{"formula": "Na2IrO4", "sg": "C2/c, No. 15", "xc": "DFT (r2SCAN)", "maximum local moment m_max [μ_B]": 0.92, "magnetization [T]": 0.00, "min(E_non-FM) − E_FM [meV per magnetic atom]": -143}
{"formula": "black dioptase (copper metasilicate)", "xc": "DFT (r2SCAN)", "maximum local moment m_max [μ_B]": 0.67, "magnetization [T]": 0.00, "min(E_non-FM) − E_FM [meV per magnetic atom]": -22}
{"formula": "Ca3Co2O4Br2", "sg": "Immm", "xc": "r2SCAN+rVV10", "remark": "the magnetic order is undecided", "maximum local moment m_max [μ_B]": 2.04, "magnetization [T]": 0.00, "absolute spin polarisation at the Fermi level [%]": 0.0, "min(E_non-FM) − E_FM [meV per magnetic atom]": -0.5}
{"formula": "LuMn6Ge6", "sg": "P6/mmm", "xc": "DFT (r2SCAN)", "maximum local moment m_max [μ_B]": 2.43, "magnetization [T]": 0.00, "absolute spin polarisation at the Fermi level [%]": 0.0, "min(E_non-FM) − E_FM [meV per magnetic atom]": -21, "experimental value": "ordered moment 1.86 μB (for Mn, 300 K, neutron powder diffraction)"}
{"formula": "KTi2F6", "sg": "P-1", "xc": "r2SCAN+U", "remark": "the magnetic order is undecided", "maximum local moment m_max [μ_B]": 1.10, "magnetization [T]": 0.26, "absolute spin polarisation at the Fermi level [%]": 100}
{"formula": "AgFeSe2", "sg": "Pc", "xc": "r2SCAN+rVV10", "maximum local moment m_max [μ_B]": 3.50, "magnetization [T]": 0.00, "absolute spin polarisation at the Fermi level [%]": 0.0, "min(E_non-FM) − E_FM [meV per magnetic atom]": -188}
{"formula": "MgV2Te2Se", "sg": "Ama2, No. 40", "xc": "r2SCAN+rVV10", "maximum local moment m_max [μ_B]": 2.51, "magnetization [T]": 0.00, "min(E_non-FM) − E_FM [meV per magnetic atom]": -142}
{"formula": "LiMn2Ge", "sg": "F-43m, No. 216", "xc": "DFT (r2SCAN)", "maximum local moment m_max [μ_B]": 3.90, "magnetization [T]": 0.21, "absolute spin polarisation at the Fermi level [%]": 90}